First-principles data

rev-vdW-DF2 run on Ga₂B₂AsSb₃ (space group Pm) finished: density of states within about 0.2 eV of the Fermi level = 0.135 states/eV per atom
PET-MAD-S 1.6+D3(BJ) (machine-learned potential) run on Zn₃P₂ (space group Ia-3), +3% biaxial strain in the (001) plane, other dimensions held finished: energy relative to the unstrained cell = 16.58 meV/atom, mean in-plane stress, positive in tension = 4.678 GPa
DFT (PBE) run on orthorhombic PdSi finished: lattice constant a = 5.616 Å, lattice constant b = 3.473 Å, lattice constant c = 6.173 Å, density = 7.420 g/cm³, mean distance to the nearest neighbour = 2.456 Å [lab value: a = 5.65, b = 3.4, c = 6.15 Å (powder, X-ray diffraction, on the paper's own axes), density 7.69 g/cm³]
PET-MAD-S 1.6+D3(BJ) (machine-learned potential) run on In2GaAlSb4 (space group Pmm2) finished: lowest optical phonon at the zone centre (negative if imaginary) = 43.44 cm⁻¹
DFT (PBEsol) run on In₂O₃ (space group Pbcn) finished: energy relative to the Ia-3 structure = 38.93 meV/atom
DFT (PBEsol) run on Zr₂Ti₃N₅ (space group I4/mmm), -0.75% biaxial strain in the (001) plane finished: strain normal to the (001) plane = 0.326 %
DFT (LDA) run on MoCrO₅S (space group Pm), -1.5% biaxial strain in the (001) plane (remark: doubtful: it relaxed to a cell whose proportions differ from the given one's by over 8%) finished: volume = 15.1 Å³ per atom
rVV10 run on alpha-GeSe (space group Pnma), +2% biaxial strain in the (100) plane finished: longest distance from Ge to its first shell of neighbours = 2.659 Å, strain normal to the (100) plane = -1.027 %
GW (G0W0 from PBE) run on WS₂ (space group P6₃/mmc), +1.5% biaxial strain in the (0001) plane finished: calculated band gap = 1.35 eV [lab value: unstrained WS2 (P63/mmc): band gap 1.35 eV (indirect, bulk)]
HSE06@PBE run on CsRbFCl (space group P4mm), +1.5% uniaxial strain along [110] finished: calculated smallest direct gap = 6.249 eV
CHGNet 0.3.0 (machine-learned potential) run on MoSeTe, atomically thin sheet, +3.6% biaxial strain in its plane finished: energy relative to the unstrained cell = 15.90 meV/atom, mean in-plane stress, positive in tension = 1.816 N/m
DFT (PBEsol) run on MgTiSc₂ (space group Pmm2), at 8 GPa finished: volume = 19.0 Å³ per atom
DFT (PBEsol) run on HfNiSi (space group F-43m), +3% biaxial strain in the (001) plane finished: hole mass (harmonic mean over directions) = 0.564 m_e, energy relative to the unstrained cell = 26.44 meV/atom, mean in-plane stress, positive in tension = 8.743 GPa
MACE-MPA-0 (machine-learned potential) run on NaLuZr2O6 (space group Fm-3m) finished: energy of formation = -2.91 eV per atom
DFT (PBEsol) run on GaAlN₂ (space group P3m1) finished: lattice constant a = 3.146 Å, lattice constant c = 5.096 Å, density = 4.741 g/cm³, mean distance to the nearest neighbour = 1.909 Å
DFT (PBEsol) run on ZrAl3-type Pd3In (space group I4/mmm), started as I4/mmm (form 1) finished: calculated band gap = 0.00 eV
DFT (PBE) run on NaInF₄ (space group R-3m) finished: volume = 13.4 Å³ per atom
DFT (PBEsol) run on Ga₆P₃As₂Sb (space group Cm) (remark: doubtful: the gap is so narrow that the bands may be inverted) finished: hole mass (harmonic mean over directions) = 0.112 m_e
DFT (PBEsol) run on NbSiC₂ (space group P6₃mc) finished: volume = 12.1 Å³ per atom
HSE06@PBE run on In₃GaO₆ (space group R3) finished: calculated band gap = 2.68 eV
DFT (PBE) run on 2H-CuAlO₂ (space group P6₃/mmc) (remark: doubtful) finished: hole mass (harmonic mean over directions) = 5.211 m_e [lab value: CuAlO2 (delafossite 3R, R-3m): hole mass 0.6 m_e (single crystal, in the basal plane, 300 K, ARPES)]
hybrid DFT (HSE06) run on rock-salt CsBr (space group Fm-3m), -4.5% biaxial strain in the (001) plane finished: calculated smallest direct gap = 5.547 eV [lab value: unstrained CsBr (Pm-3m): band gap 7.5 eV (mean value)]
DFT (r2SCAN) run on CaCO₃ (space group Pnma) finished: lattice constant a = 6.601 Å, lattice constant b = 8.517 Å, lattice constant c = 4.442 Å, density = 2.662 g/cm³, mean distance to the nearest neighbour = 1.504 Å, shortest distance from Ca to another atom = 2.364 Å [lab value: a = 5.743, b = 4.962, c = 7.969 Å (diffraction, on the paper's own axes), density 2.9 g/cm³ (aragonite, specific gravity, rounded)]
DFT (PBEsol) run on BaFeO₃ (space group P6₃/mmc) finished: density = 6.120 g/cm³, mean distance to the nearest neighbour = 2.068 Å, lattice constant a = 5.640 Å, lattice constant c = 4.751 Å, mean distance from the Fe site to its 6 nearest neighbours = 1.878 Å [lab value: BaFeO3 (perovskite type): density 6.303 g/cm³ (X-ray cell volume)]
DFT (PBEsol) run on Sn₃Ge₃N₈ (space group R-3m) finished: volume = 11.6 Å³ per atom
MACE-MPA-0 (machine-learned potential) run on Ti6IrAu (space group Pm-3) finished: volume = 15.8 Å³ per atom
PBE+D3(BJ) run on TaW₂SnSe₃S₅ (space group P3m1) finished: density = 7.446 g/cm³, mean distance to the nearest neighbour = 2.505 Å, lattice constant a = 3.315 Å, lattice constant c = 24.95 Å, mean distance from the W site to its 6 nearest neighbours = 2.468 Å
DFT (PBEsol) run on SnGe₃ (space group P-4m2), +1% uniaxial strain along [110] finished: density of states within about 0.2 eV of the Fermi level = 0.058 states/eV per atom, energy relative to the unstrained cell = 0.514 meV/atom, uniaxial stress, positive in tension = 0.636 GPa
DFT (PBEsol) run on In₃GaP₄ (space group Amm2), -0.75% biaxial strain in the (001) plane finished: hole mass (harmonic mean over directions) = 0.138 m_e, energy relative to the unstrained cell = 0.875 meV/atom, mean in-plane stress, positive in tension = -0.750 GPa
HSE06@PBE run on WMo₃Te₈ (space group P-6m2), +2% uniaxial strain along [0001] finished: calculated band gap = 1.13 eV
PW91 run on RhCu (space group P-6m2), on the lattice of NiCu finished: density of states within about 0.2 eV of the Fermi level = 1.267 states/eV per atom, mean Fermi velocity = 2.996 10⁵ m/s
DFT (PBEsol) run on NbO₂ (space group I4₁/a), +1.5% biaxial strain in the (001) plane finished: energy relative to the unstrained cell = 5.101 meV/atom, mean in-plane stress, positive in tension = 4.947 GPa